Computed values

At the r2SCAN+rVV10 level, PbBr₂ (lead(II) bromide) (P3m1, trigonal) shows a second-order elastic constant C33 of 17.84 GPa, a second-order elastic constant C44 of 7.30 GPa and a Poisson's ratio from the Hill-averaged bulk and shear moduli of 0.309.
According to optB88-vdW, TiHfCN (P4/mmm, tetragonal) has an elastic Debye temperature θD of 672.9 K.
At the SCAN level, Li₆PAs (P6̄m2, hexagonal) (+3% (101̄0) biaxial strain) shows a V/N of 16.1 Å3/atom.
According to PBEsol, a freestanding sheet of MnFeBr₄ has an avg. NN distance rNN of 2.601 Å, a thickness between the outermost atoms of 3.002 Å, an a of 3.713 Å, a cell parameter along the b axis of 6.477 Å and a Br-site bond length averaged over the 3 nearest neighbours of 2.618 Å.
At the r2SCAN+rVV10 level, Nb₃MoS₄Se₄ (Pm, monoclinic) (remark: doubtful) shows a DOS near EF (about ±0.4 eV) of 0.539 states/eV per atom.
According to LDA+U, Pb2ZrTiO6 (Pmm2) (+1.5% biaxial strain in the (010) plane, other dimensions held) has an energy relative to the unstrained structure of 5.595 meV/atom and a mean in-plane stress (negative in compression) of 4.355 GPa.
According to GW (G0W0 from PBE), Ga₃AlP₄ (P3m1, trigonal) has a calculated lowest direct band-gap energy E_dir of 2.171 eV.
According to revPBE, Fe₃Co₂Pd (P4/mmm, tetragonal) has a DOS near EF (about ±0.2 eV) of 0.628 states/eV per atom, a spin polarization near EF of -56.82 % and a maximum atom-resolved spin moment of 2.921 μ_B.
At the Stillinger-Weber (force field) level, CdZnSeTe (R3m, rhombohedral) (-0.8% (0001) biaxial strain) shows an energy relative to the unstrained structure of 1.145 meV/atom and a mean in-plane stress (negative in compression) of -0.816 GPa.
According to optB88-vdW, Li2BeSiO4 (Pc) (+2.25% uniaxial strain along [010], other dimensions held) has an energy relative to the unstrained structure of 2.160 meV/atom and a tension-positive uniaxial stress of 3.424 GPa.
At the PBEsol level, GeSiO₄ (Cc, monoclinic) (remark: doubtful) shows a reciprocal of the direction-averaged inverse hole effective mass of 3.507 m0.
According to PBEsol, AgInV₂O₆ (P4/mmm, tetragonal) has a V/N of 10.7 Å3/atom.
According to GFN1-xTB (tight binding), AlB₃N₄ (Imm2, orthorhombic) (remark: doubtful: it relaxed to a cell whose proportions differ from the given one's by over 8%) has a V/N of 11.5 Å3/atom.
At the PBEsol level, ScAlO₃ (scandium aluminate) (R3, rhombohedral) (ordering with R3 symmetry, 50% of pairs unlike) shows a V/N of 10.0 Å3/atom. In the lab, ScAlO3 (Pnma) shows a volume of 9.30 Å³/atom (283 K, diffraction).
At the r2SCAN level, NiV2 (Fm-3m) shows a DOS near EF (about ±0.2 eV) of 1.776 states/eV per atom and a ⟨vF⟩ of 2.501 10⁵ m/s.
At the AM05 level, CoPd (R3̄m, rhombohedral) (at p = 3 GPa) shows a calculated band gap of 0.00 eV. In experiments on Pd0.5Co0.5 (alloy) at ambient pressure, the band gap is 0 eV (metallic, no gap).